First-principles data

We ran PET-OMAD-S (machine-learned potential) on Li3Lu2ScPt3Sn3 (space group Imm2) and found that its bulk elastic modulus is 105 GPa.

We ran PBEsol on TaNbNi (space group Fmmm) and found that its lowest zone-center optical phonon frequency (negative if imaginary) is 82.83 cm-1, its electron-phonon coupling parameter is 0.761 and its electronic mean free path at T = 300 K is 1.867 nm.

We ran r²SCAN on Sr4NiPtCu2P4 (space group Imm2) and found that its formation energy is -1.04 eV/atom.

We ran vdW-DF3-opt1 on Mg2CdZnSe4 (space group Pmm2) and found that its me* is 0.13 mₑ.

When Ta3Mo (space group Cmmm) is calculated with HSE06 (remark: doubtful: it includes the strain energy of another functional's geometry), the formation energy is -0.10 eV/atom.

When Zr4Nb3VW4 (space group P2/m) is calculated with PBEsol, the density of states within about 0.4 eV of the Fermi energy is 1.061 states/eV per atom, the GH is 59.88 GPa, the E_Hill is 162.3 GPa, the maximum zone-centre phonon frequency ω_max of the modelled cell is 311.8 cm-1, the alloy formation enthalpy from the Imma parent compounds ZrNbW and ZrVW is 2.33 meV per atom and the Hill-averaged Poisson ratio is 0.355.

We ran r2SCAN+SOC on Pd2AuSn2 (space group P-3m1) and found that its formation energy is -0.36 eV/atom.

We ran HSE06 on Pd2PtAl (space group P4/mmm) and found that its atomic volume is 14.4 Å³/atom.

We ran HSE06 on CaCd3 (space group Pm-3m) (remark: doubtful: it includes the strain energy of another functional's geometry) and found that its formation energy is -0.20 eV/atom. As measured, CaCd3 (phase not stated) has a formation enthalpy of -126 kJ/mol.

We ran MACE-MPA-0 (machine-learned potential) on RuPdNi2Si2 (space group P4mm) and found that its lowest zone-center optical phonon frequency (negative if imaginary) is 123.3 cm-1.

We ran r²SCAN on double perovskite strontium aluminum tantalate (+2% equibiaxial strain in (110)) and found that its atomic volume is 12.1 Å³/atom.

We ran WC on delafossite copper indium oxide (space group R-3m) and found that its theoretical band-gap energy is 0.27 eV.

When strontium orthostannate (space group Cmce) (2.5 GPa) is calculated with HSE06, the theoretical min. direct gap is 4.992 eV. When Sr2SnO4 (Cmce) at ambient pressure is measured, the optical gap is 4.6 eV (roughly, at an unstated temperature, by optical absorption).

We ran HSE06 on NaBeN (space group P63/mmc) and found that its theoretical band-gap energy is 2.32 eV.

We ran r2SCAN+SOC on GaAl3N3As (space group Cm) and found that its atomic volume is 13.3 Å³/atom.

When Mn4Fe3Ni (space group P4/mmm) is calculated with r²SCAN (remark: doubtful: the cells may be in different spin or electronic states, so their differences needn't come from the stated change), the unit-cell parameter c is 12.15 angstrom and the average Fe-site bond length (8 nearest neighbors) is 2.524 angstrom.

We ran PBEsol on Sr2ThS4 (space group Cmmm) and found that its formation energy is -2.08 eV/atom.

We ran rMS-RPBEl on CaCdSn (space group P63mc) and found that its atomic volume is 27.0 Å³/atom.

We ran GFN1-xTB (tight binding) on Ti6SeO5 (space group P-62m) and found that its atomic volume is 11.6 Å³/atom.

When Ti4SiCN2 (space group Pmm2) is calculated with HISS, the theoretical band-gap energy is 0.00 eV.

We ran LDA on tin monoxide (space group P63mc) and found that its lowest zone-center optical phonon frequency (negative if imaginary) is 37.72 cm-1.

When Sc3InYN5 (space group Imm2) is calculated with r²SCAN, the theoretical min. direct gap is 1.112 eV.

When Cr2WRh9 (space group P-3m1) is calculated with r2SCAN-L, the density of states within about 0.4 eV of the Fermi energy is 0.952 states/eV per atom, the spin polarisation near the Fermi level is 30.30 % and the maximum atom-resolved spin moment is 2.491 μ_B.

When Sc3GeO (space group Pm-3m) (on the lattice of Sc3SnO) is calculated with HSE06, the theoretical band-gap energy is 0.00 eV.